{"compound": "Ca3VN3", "space_group": "Cmcm", "lab value": "volume 16.02 Å³/atom (diffraction)", "method": "PET-OMat-S (machine-learned potential)", "cell volume per atom [Å3/atom]": 16.1}
{"compound": "CaLaZn", "space_group": "I4mm", "system": "+1.6% uniaxial strain along [100]", "method": "HSE06 hybrid DFT", "calculated band gap Eg [eV]": 0.00}
{"compound": "C12H9NOS2", "space_group": "P21/c", "system": "at 1 GPa", "method": "HSE06+D3", "calculated band gap Eg [eV]": 3.48}
{"compound": "orthorhombic Bi2GeO5", "space_group": "Cmc2_1", "system": "under uniaxial strain of -3.6% in the [010] direction", "lab value": "unstrained Bi2GeO5 (Cmc21): volume 14.46 Å³/atom (diffraction)", "method": "MACE-MPA-0 (machine-learned potential)", "cell volume per atom [Å3/atom]": 15.0}
{"compound": "rhombohedral Al3Fe8", "space_group": "R-3m", "system": "spin polarisation off", "method": "WC", "density of electronic states g(E) within roughly 0.4 eV on either side of the Fermi level [states/eV per atom]": 2.037}
{"compound": "Fr3RbBrCl3", "space_group": "Amm2", "system": "on the lattice of Fr3KBrCl3", "method": "GGA-PBEsol", "strong-absorption onset (α = 10 μm⁻¹) [eV]": 5.269, "spectral reflectance at 589 nm [%]": 7.469, "optical constant n at 589 nm": 1.752, "imaginary part of the refractive index at 589 nm": 0.000, "optical constant n at 193 nm": 2.067, "imaginary part of the refractive index at 193 nm": 0.458}
{"compound": "trigonal Hf3N6VZr2", "space_group": "P3m1", "method": "PET-OMAD-S (machine-learned potential)", "GH [GPa]": 137.2, "Young's modulus E in the Hill approximation [GPa]": 348.2, "c11 [GPa]": 455.2, "c12 [GPa]": 152.2, "c13 [GPa]": 140.8, "c33 [GPa]": 476.4}
{"compound": "orthorhombic CIrMgMnRu", "space_group": "Pmmm", "method": "HSE06 hybrid DFT", "remark": "not the ground state", "density of electronic states g(E) within roughly 0.2 eV on either side of the Fermi level [states/eV per atom]": 0.224, "spin polarisation near the Fermi level [%]": -24.34, "GH [GPa]": 90.97, "Young's modulus E in the Hill approximation [GPa]": 235.5, "highest spin moment of any atom [Bohr magnetons]": 3.688, "Voigt-Reuss-Hill Poisson ratio ν_VRH": 0.294}
{"compound": "orthorhombic FeN5Nb3Zr", "space_group": "Imm2", "method": "WC", "remark": "doubtful: it includes the strain energy of another functional's geometry", "heat of formation [eV per atom]": -1.29}
{"compound": "hexagonal Ag3Co12Pd", "space_group": "P-6m2", "method": "GGA-PBEsol", "calculated band gap Eg [eV]": 0.00}
{"compound": "Mn4FePtCo4", "space_group": "P4mm", "method": "GGA-PBEsol", "B0 [GPa]": 219}
{"compound": "TaVPd10", "space_group": "C2/m", "method": "r2SCAN meta-GGA", "density of electronic states g(E) within roughly 0.4 eV on either side of the Fermi level [states/eV per atom]": 0.723, "spin polarisation near the Fermi level [%]": 22.43, "highest spin moment of any atom [Bohr magnetons]": 1.745}
{"compound": "ZrMoNi2Si4", "space_group": "P4mm", "method": "PBEsol+DMFT", "calculated band gap Eg [eV]": 0.00}
{"compound": "KLiSn4Br10", "space_group": "I422", "system": "on the lattice of KLiSn4I10", "method": "optB88-vdW", "hole effective mass (harmonic mean over directions) [m0]": 2.340}
{"compound": "trigonal N2Sc3Sn2Ti", "space_group": "P3m1", "method": "SevenNet-l3i5 (machine-learned potential)", "c44 [GPa]": 56.26, "Voigt-Reuss-Hill Poisson ratio ν_VRH": 0.304, "longitudinal sound velocity vl (polycrystalline) [km s⁻¹]": 5.745, "polycrystalline shear wave velocity [km s⁻¹]": 3.051, "Debye temperature ΘD from the average sound velocity [K]": 397.9}
{"compound": "tetragonal CsMnO4Rb2", "space_group": "I-42m", "method": "HSE06 hybrid DFT", "calculated band gap Eg [eV]": 3.76}